DFT results

CS2 in Pbcn, orthorhombic was studied in HSE06+D3, where its mean atomic volume equals 30 Å³/atom. Within r2SCAN+rVV10, CoNiPd2 in P-6m2 is found to have a mean atomic volume of 13 Å³/atom. ordered OsAl1.5Ga0.5 in C2, monoclinic was studied in WC, where its mean atomic volume equals 14 Å³/atom. Ag3AsSe3 in R3c, rhombohedral was studied in PET-MAD-S 1.6 (machine-learned potential), where its mean atomic volume equals 24 Å³/atom. Measurements on it find a volume of 23.06 Å³/atom (diffraction). CaY2GaO in P4/mmm, tetragonal was studied in r2SCAN-L, where its mean atomic volume equals 21 Å³/atom. Within DFT-LDA, Pb2MgSe3 in Immm, orthorhombic (+1% equibiaxial strain in (001)) is found to have a mean atomic volume of 26 Å³/atom. Within GFN1-xTB (tight binding), Pb4MgSe3Te2 in R-3m, rhombohedral is found to have a mean atomic volume of 26 Å³/atom. YIr2GeP in I4mm, tetragonal was studied in r2SCAN meta-GGA, where its mean atomic volume equals 17 Å³/atom. Within DFT (PBEsol), Rb2SnPbAsBi in P3m1, trigonal (P3m1-ordered, unlike-pair fraction 0%) is found to have a mean atomic volume of 37 Å³/atom. Within rMS-RPBEl, V7Rh in I4/mmm, tetragonal (-3% equibiaxial strain in (001)) is found to have a mean atomic volume of 13 Å³/atom. ordered CdS0.2Se0.2Te0.6 in R3m, rhombohedral (+1.5% equibiaxial strain in (0001)) was studied in Stillinger-Weber (force field), where its mean atomic volume equals 31 Å³/atom. ordered Hf0.5Ti0.5CoB3 in C2/m, monoclinic (at 5 GPa) was studied in PET-OMAD-S (machine-learned potential), where its mean atomic volume equals 8 Å³/atom. Within r2SCAN+rVV10, Nb2MoRu in P4/mmm, tetragonal is found to have a mean atomic volume of 16 Å³/atom. Within r2SCAN meta-GGA, Cu5S in C2/m is found to have a mean atomic volume of 12 Å³/atom. Na2ZnSiS4 in I-4, tetragonal (at 2 GPa) was studied in DFT (PBEsol), where its mean atomic volume equals 20 Å³/atom. Ag4Mg5Tl in P4/mmm, tetragonal was studied in PET-OMat-S (machine-learned potential), where its mean atomic volume equals 20 Å³/atom. Within CHGNet 0.3.0+D3(BJ) (machine-learned potential), C7H7NO2S4 in P21/c is found to have a mean atomic volume of 12 Å³/atom. In the lab, it shows a volume of 11.97 Å³/atom (100 K, diffraction). WRh2Al in P4/mmm, tetragonal (+2% equibiaxial strain in (100)) was studied in SCAN, where its mean atomic volume equals 14 Å³/atom. C8O4Se2 in Pca21 was studied in rVV10, where its mean atomic volume equals 15 Å³/atom. Measurements on C8O4Se2 (Pnnm) find a volume of 15.39 Å³/atom (diffraction). V3Ru2 in P4/mmm, tetragonal was studied in r2SCAN meta-GGA, where its mean atomic volume equals 13 Å³/atom. Au3Al5 in Pmmm, orthorhombic was studied in MACE-MPA-0 (machine-learned potential), where its mean atomic volume equals 16 Å³/atom. Within DFT (PBEsol), CuGa2Te4 in I-42m, tetragonal (relaxed from the Fmm2 structure) is found to have a mean atomic volume of 28 Å³/atom. Lu2ZnPtO6 in C2/m was studied in MACE-MPA-0 (machine-learned potential), where its mean atomic volume equals 12 Å³/atom. Within MS2, MgScHf in I4mm, tetragonal is found to have a mean atomic volume of 23 Å³/atom.